## ordered Ga0.5Al2.5N2As (#156), neutral N vacancy (site 3 of 4), 36-atom supercell, elemental reference states
PET-OMat-S (machine-learned potential) results
defect formation energy: 2.34 eV

## PdNiGe2 (Pmn21), (100) surface, 5.3 Å film
DFT-LDA results
work function: 4.53 eV

## silicon(IV) oxide (SiO2), (0001)-cut slab, about 7 Å thick, with sulfur in place of the outermost oxygen
HSE06@PBE results
ionization potential: 7.98 eV

## bcc elemental iron(110) slab (#229), 5.9 Å thin film
DFT (PBEsol) results
mean distance to the nearest neighbour: 2.427 Å
distance between the film's outermost nuclei: 3.999 Å
shortest distance between two atoms: 2.427 Å

## antimony tritelluride (Sb2Te3) (#166), 2D form, 2 layers thick
r2SCAN meta-GGA results
hole mass (harmonic mean over directions): 0.399 m_e

## HfSn2S6 (#148), 2D form, 1 layer thick
r2SCAN+rVV10 results
electron affinity: 5.79 eV

## CsRbSnBr4Cl2 (#119)
DFT-LDA results
volume: 30.3 Å³ per atom

## TiSnGe4Si2O16 (Pmm2)
rigid-ion Morse (force field) results
bulk modulus: 269 GPa

## TaNbN (#156), Ta-site W, site fraction 1/9
DFT (PBEsol) results
lattice constant a: 3.099 Å
lattice constant c: 4.783 Å
mean distance from the doped site to its 3 nearest neighbours: 2.145 Å
change in volume per atom: -0.472 %

## AgInTe2 (I-42d), (110) surface, 9.0 Å film
DFT-LDA results
mean distance to the nearest neighbour: 2.695 Å
distance between the film's outermost nuclei: 7.607 Å
shortest distance between two atoms: 2.641 Å

## α-tin(II) oxide (#129), 2D form, 3 layers thick
rev-vdW-DF2 results
cleavage energy: 0.42 J/m²

## zirconium disilicide (ZrSi2) (#11)
PW91 results
volume: 17.0 Å³ per atom
observed: ZrSi2 (Cmcm): volume 16.71 Å³/atom (diffraction)

## cadmium(II) telluride (CdTe)
DFT (PBE) results
lattice constant a: 6.630 Å
density: 5.471 g/cm³
mean distance to the nearest neighbour: 2.871 Å
mean distance from Te to its 4 nearest neighbours: 2.871 Å
observed: a = 6.48 Å (β, cubic), density 5.86 g/cm³ (cubic)

## Ta (Im-3m), (001) surface, 9.8 Å film
DFT (PBEsol) results
density of states within about 0.2 eV of the Fermi level: 0.829 states/eV per atom

## Hf4CN2 (I-4m2), (100) surface, 11.3 Å film
DFT (PBE) results
work function: 3.04 eV

## CdHfCl6 (R3)
MACE-MPA-0+D3(BJ) (machine-learned potential) results
lowest optical phonon at the zone centre (negative if imaginary): 42.45 cm⁻¹

## HfPbSi4N8 (#1)
DFT (PBE) results
bulk modulus: 149 GPa

## ScGa3C3(11-20) slab (#187), 6.9 Å thin film
DFT (PBEsol) results
ionization potential: 3.81 eV

## gallium mononitride (GaN), (10-10)-oriented surface, 5.5 Å thin film
DFT-LDA results
remark: doubtful: it includes the strain energy of another functional's geometry
surface energy: 1.76 J/m²

## HfZrNbN3 (#5)
PET-OMAD-S (machine-learned potential) results
volume: 11.2 Å³ per atom

## bismuth trisulfide (Bi2S3) (#166)
LDA (VWN) results
theoretical smallest direct gap: 0.600 eV
observed: Bi2S3 (Pnma): smallest direct gap 1.7 eV (electrodeposited film)

## SnMoSe4 (#187), Sn-site In, site fraction 1/4
DFT-LDA results
density of states within about 0.4 eV of the Fermi level: 0.274 states/eV per atom

## Ga4Al2P5Sb (P1)
DFT (PBEsol) results
lattice constant a: 3.931 Å
lattice constant b: 6.808 Å
lattice constant c: 10.40 Å

## Hf2CN(10-10) slab (#164), 5.5 Å thin film
r2SCAN meta-GGA results
remark: doubtful: it includes the strain energy of another functional's geometry
surface energy: 2.62 J/m²